* Pd5PtAu2 (Pbam, No. 55): r2SCAN N_4d(E_F) of Pd in states/(eV·Pd atom) 1.28, N_5d(E_F) of Pt in states/(eV·Pt atom) 1.58, N_5d(E_F) of Au in states/(eV·Au atom) 0.21
* MgRuO4 (P2/c): r2SCAN splitting between the top valence band and the next same-spin band 0.00 eV
* Sr2Cu2O5 (Pbam): r2SCAN DOS at the Fermi level 0.24 per eV per atom
* ScCuAu (I4mm): r2SCAN CIELAB lightness L* 76, CIE a* -11, yellowness (b*) 7, chroma in the CIE L*a*b* colour space 13
* Cs3Y(BO3)2 (P-3m1, No. 164): r2SCAN shifted to the HSE06 gap photon energy at which the direct absorption coefficient reaches 1 μm⁻¹ 5.24 eV, theoretical absorption onset energy minus bandgap 0.89 eV, photon energy at which the direct absorption coefficient reaches 10 μm⁻¹ 6.98 eV, linear absorption coefficient (direct transitions, 589 nm) 0.00 per μm, ideal solar cell efficiency for a 0.5 μm thick absorber with direct absorption only 0.0 %
* SrYAgF6 (P-31c, No. 163): r2SCAN density of states effective mass for electrons 0.64 m0, conduction band effective density of states N_c at 300 K 1.3e+19 per cm³, energy difference between the first and second conduction bands 0.90 eV, energy separation between the two highest valence bands 0.00 eV
* MnAu8Ga2 (C2/m, No. 12): r2SCAN Bader volume averaged over Mn sites 11.1 Å³, Bader volume averaged over Au sites 19.1 Å³, Bader volume averaged over Ga sites 12.5 Å³
* SrBiGaO4 (Cmcm): r2SCAN shifted to the HSE06 gap + spin-orbit coupling n (E ∥ a, λ = 589 nm) 2.05, index of refraction along b at a wavelength of 589 nm 2.13, refractive index n_c at 589 nm 2.28
* Ag2HfF8 (P-3m1, No. 164): r2SCAN shifted to the HSE06 gap ordinary refractive index at 589 nm 1.67, refractive index n_c at 589 nm 3.78
* Pd2Ag3Au4 (C2/m): r2SCAN resistivity × MFP, worst axis 12.6 ×10⁻¹⁶ Ω m²
* Lu3NiRh2 (P4/mmm, No. 123): r2SCAN 5d orbital population per Lu atom (occupied states) 2.1, E_F-referenced center of mass of the occupied Lu 5d partial DOS -2.68 eV, 4f orbital population per Lu atom (occupied states) 14, E_F-referenced center of mass of the occupied Lu 4f partial DOS -4.62 eV, 3d orbital population per Ni atom (occupied states) 8.9, E_F-referenced center of mass of the occupied Ni 3d partial DOS -1.93 eV
* ScHf3Ni4 (Pm, No. 6): r2SCAN resistivity × MFP, worst axis 19.4 ×10⁻¹⁶ Ω m²
* LaYPtGa (Amm2, No. 38): r2SCAN Pt–Ga nearest-neighbor distance 2.66 Å, La–Pt nearest-neighbor distance 2.89 Å, Y–Ga nearest-neighbor distance 3.00 Å
* Cs2CeHgCl6 (Pmmn, No. 59): r2SCAN+rVV10 electric field gradient (EFG) V_zz at cesium nuclei 4.30 ×10²¹ V/m², electric field gradient asymmetry η at the cesium nucleus 0.47, Cs NQCC (absolute value) 0.357 MHz, frequency of the uppermost Cs NQR line 0.075 MHz
* K2Li4SbP (Pmm2, No. 25): r2SCAN NN Li–Li separation 2.49 Å, Li–P nearest-neighbor distance 2.51 Å, Li–Sb nearest-neighbor distance 2.75 Å, K–Li nearest-neighbor distance 3.33 Å
* YbCO3 (Pmmn, No. 59): r2SCAN shifted to the HSE06 gap n (E ∥ a, λ = 589 nm) 1.96, index of refraction along b at a wavelength of 589 nm 2.10, refractive index n_c at 589 nm 2.09
* TiCuAuZn (F-43m, No. 216): r2SCAN optical dielectric constant (real part, 633 nm) 1.1, Im(ε) at 633 nm 14
* MnFeCo4Ga2 (R-3m, No. 166): r2SCAN saturation magnetisation μ_0M_s 1.26 T, Fermi-level spin polarization -20 %
* Sr2ErPaS6 (P2_1/c, No. 14): r2SCAN+rVV10 cell volume per atom 25.6 Å³/atom
* Sc2Ga9Al (P4/mmm): r2SCAN DOS at the Fermi level 0.44 per eV per atom
* VCrB (Cmcm, No. 63): r2SCAN interband ε_2 at 3 eV 23, interband ε_2 at 5 eV 11
* La2Pd2Al (Immm, No. 71): r2SCAN average La Bader charge 1.32 e, average Pd Bader charge -1.43 e, average Al Bader charge 0.22 e
* YCu2AlSi (I4mm, No. 107): r2SCAN spectral width of the hyperbolic regime 0.00 eV, average interband ε₂ between 800 and 2500 nm 18
* Co(IO3)2·4H2O (P2_1/c, No. 14): r2SCAN+rVV10 hole effective mass along a 38 m0, effective mass of holes in the b direction 43 m0, effective mass of holes along c* 48 m0
* Th3Sb4 (I-43d, No. 220): r2SCAN+rVV10 cell volume per atom 29.9 Å³/atom; vs expt.: volume 29.51 Å³/atom (diffraction)
* C17H19ClN2Ti (P-1, No. 2): r2SCAN+rVV10 H–C nearest-neighbor distance 1.08 Å, N–C nearest-neighbor distance 1.16 Å, NN C–C separation 1.38 Å, N–Ti nearest-neighbor distance 1.93 Å, Ti–Cl nearest-neighbor distance 2.30 Å
* Fe-langasite Sr3Fe3NbSi2O14: HSE06 theoretical minimum direct energy gap 4.31 eV
* BaOsGa3 (Pm-3m, No. 221): r2SCAN optical dielectric constant (real part, 633 nm) 14, Im(ε) at 633 nm 7.0
* AuCl (P4_2/ncm, No. 138): r2SCAN+rVV10 shifted to the HSE06 gap zero-frequency electronic refractive index 2.30, high-frequency dielectric constant ε_∞ 5.27, n(589 nm) 2.41, birefringence in the long-wavelength limit 0.162, refractive-index anisotropy at 589 nm 0.225, Abbe no. 14
* NaTl2NpCl6 (C2/m, No. 12): HSE06 theoretical minimum direct energy gap 3.06 eV
* LaMgAu2Ga (I-4m2, No. 119): r2SCAN resistivity × MFP, worst axis 18.0 ×10⁻¹⁶ Ω m²
* La3Ir4Ga7 (C2/m, No. 12): r2SCAN absorption cross section per unit volume of a small sphere in water from 400 to 700 nm 16 μm²/μm³, absorption cross section per unit volume of a small sphere in water from 700 to 1350 nm 4.9 μm²/μm³